| Crystal | Symmetry | System | Theory | Remark | Result | observed |
|---|---|---|---|---|---|---|
| La2Pt2Mg | P4/mbm | - | r2SCAN-L | - | spectral reflectance at 589 nm 44.49 %; index of refraction n for 589 nm light 2.373; k at 589 nm 2.392; index of refraction n for 193 nm light 1.075; k at 193 nm 2.008 | - |
| Zr2SeS | Pc | - | DFT-LDA | - | spectral reflectance at 589 nm 47.40 %; index of refraction n for 589 nm light 3.268; k at 589 nm 2.576 | - |
| CuAlF6 | R-3 | neutral vacancy on the copper sublattice (V(Cu)), calculated in a cell of 32 atoms | GGA-PBEsol | - | spectral reflectance at 589 nm 26.19 %; index of refraction n for 589 nm light 1.511; k at 589 nm 1.372; index of refraction n for 193 nm light 1.218; k at 193 nm 0.007 | - |
| Cs2NiBrCl5 | I4mm | I substituting for Cl (site 1 of 2), 5% I | GGA-PBEsol | doubtful | spectral reflectance at 589 nm 6.426 %; index of refraction n for 589 nm light 1.415 | - |
| Ag2AuIn | Fm-3m | - | GGA-PBEsol | doubtful: two programs disagree under PBEsol | spectral reflectance at 589 nm 72.06 %; k at 589 nm 3.869; index of refraction n for 193 nm light 1.179; k at 193 nm 1.349 | - |
| Pt2CuAl3 | P4/mmm | - | r2SCAN meta-GGA | - | spectral reflectance at 589 nm 59.44 %; index of refraction n for 589 nm light 2.546; k at 589 nm 3.541; index of refraction n for 193 nm light 1.932; k at 193 nm 1.705 | - |
| CsRb2Na15As6 | P31m | - | GGA-PBEsol | - | spectral reflectance at 589 nm 36.90 %; index of refraction n for 589 nm light 3.112; k at 589 nm 1.679; index of refraction n for 193 nm light 0.656; k at 193 nm 1.203 | - |
| wurtz-stannite Li2CdGeO4 | - | - | LAK | - | spectral reflectance at 589 nm 8.513 %; index of refraction n for 589 nm light 1.824; k at 589 nm 0.000; index of refraction n for 193 nm light 1.816; k at 193 nm 0.686 | - |
| TiCu2Al | Fm-3m | - | MS-B86bl | - | spectral reflectance at 589 nm 42.04 %; index of refraction n for 589 nm light 2.617; k at 589 nm 2.231; index of refraction n for 193 nm light 1.168; k at 193 nm 2.568 | - |
| BN | F-43m | chlorine dopant on a nitrogen site (Cl(N)), site fraction 1/16 | GGA-PBEsol | - | spectral reflectance at 589 nm 26.49 %; index of refraction n for 589 nm light 1.429; k at 589 nm 1.370; index of refraction n for 193 nm light 2.483; k at 193 nm 0.194 | - |
| Ag2AlBS4 | C2 | - | HSE06+BSE | - | spectral reflectance at 589 nm 21.45 %; index of refraction n for 589 nm light 2.725 | - |
| Ba2TaNbO6 | Fm-3m | - | GGA-PBEsol | - | spectral reflectance at 589 nm 3.242 %; index of refraction n for 193 nm light 1.531 | - |
| Hf3ScAs2 | P-4m2 | - | GGA-PBEsol | - | spectral reflectance at 589 nm 49.41 %; index of refraction n for 589 nm light 3.280; k at 589 nm 2.760; index of refraction n for 193 nm light 1.967; k at 193 nm 2.416 | - |
| SrPd3Ga | P4/nmm | - | v2-sregTM | - | spectral reflectance at 589 nm 57.52 %; index of refraction n for 589 nm light 1.959; index of refraction n for 193 nm light 1.066; k at 193 nm 1.083 | - |
| ZnO | - | scandium dopant on a zinc site (Sc(Zn)), site fraction 1/18 | r2SCAN meta-GGA | - | spectral reflectance at 589 nm 5.726 %; index of refraction n for 589 nm light 1.628; k at 589 nm 0.029; index of refraction n for 193 nm light 2.118; k at 193 nm 0.634 | - |
| Mo3SiGe5 | C2 | - | GGA-PBEsol | - | spectral reflectance at 589 nm 54.21 %; index of refraction n for 589 nm light 4.968; k at 589 nm 2.789; index of refraction n for 193 nm light 1.924; k at 193 nm 3.617 | - |
| GaAl2N3 | Cc | - | GW (G₀W₀@HSE06) | - | spectral reflectance at 589 nm 11.71 %; index of refraction n for 589 nm light 2.040; k at 589 nm 0.000; index of refraction n for 193 nm light 2.489; k at 193 nm 0.180 | GaAl2N3 (alloy, P63mc): refractive index = 2.174 (film, in the basal plane, prism coupling at 632.8 nm) |
| HfTaZr | P3m1 | - | DFT-LDA | - | spectral reflectance at 589 nm 59.27 %; index of refraction n for 589 nm light 2.437; k at 589 nm 3.482; index of refraction n for 193 nm light 1.136; k at 193 nm 2.558 | - |
| Li2RhGa | F-43m | - | optB88-vdW | - | spectral reflectance at 589 nm 66.23 %; index of refraction n for 589 nm light 1.726; k at 589 nm 3.607; k at 193 nm 0.987 | - |
| SnPtTe2S2 | P-1 | - | rev-vdW-DF2 | - | spectral reflectance at 589 nm 50.96 %; index of refraction n for 589 nm light 3.910; k at 589 nm 2.790; index of refraction n for 193 nm light 1.321; k at 193 nm 2.023 | - |
| PtB | Fmmm | - | r2SCAN meta-GGA | - | spectral reflectance at 589 nm 40.86 %; index of refraction n for 589 nm light 3.764; k at 589 nm 1.663; k at 193 nm 1.935 | - |
| HfZr3O8 | Pm | - | HSE06+BSE | - | spectral reflectance at 589 nm 17.80 %; index of refraction n for 589 nm light 2.460 | - |
| Ni2PdSi4 | Cm | - | r2SCAN meta-GGA | - | spectral reflectance at 589 nm 49.14 %; index of refraction n for 589 nm light 3.543; k at 589 nm 2.688; index of refraction n for 193 nm light 1.602; k at 193 nm 2.369 | - |
| TiCuNiAl | F-43m | - | DFT-LDA | - | spectral reflectance at 589 nm 47.75 %; index of refraction n for 589 nm light 3.110; k at 589 nm 2.630; index of refraction n for 193 nm light 1.463; k at 193 nm 2.191 | - |